Simulation summary

Formula	Space group	Case	Functional	Computed band gap [eV]	measured
defect stannite zinc gallium selenide	-	-	DFT-HSE06	2.10	band gap 2.44 eV (defective stannite, single crystal, 0 K, temperature-dependent optical absorption)
monoclinic barium bismuthate	C2/m	ε_biax = +1% in the (001) plane	DFT-PBEsol	0.00	-
Al2 Ir1	Pmmm	-	HSE12s	0.00	-
Mn1 Sn1 Te4 Tl2	I-42m	-	PBEsol+DMFT	0.88	-
Au1 Cu2 Zn1	I-4m2	-	DFT (LDA)	0.00	-
Rb2TeO3	P321	-	HISS	5.32	-
Y2O2Se (yttrium oxyselenide)	P-3m1	ε_biax = +2.4% in the (0001) plane	DD-RSH-CAM	3.92	-
ordered Mg0.4Cd0.6S0.6Se0.4	R3m	ε_biax = -3% in the (0001) plane	optB88-vdW	0.67	-
Ag1 Au2 Zn1	R-3m	lattice parameters set to Au2AgAl values	DFT-HSE06	0.00	-
MgCd2S2Te	P3m1	+1.5% biaxial strain in the (0001) plane	TASK	1.67	-
Co3 Si1	P63/mmc	+2.4% uniaxial strain parallel to [0001]	DFT (LDA)	0.00	unstrained Co3 Si1 (phase not stated): band gap 0 eV (metallic, no gap)
MgCdC2N4	R-3m	1 + 1 superlattice	DFT-HSE06	4.27	-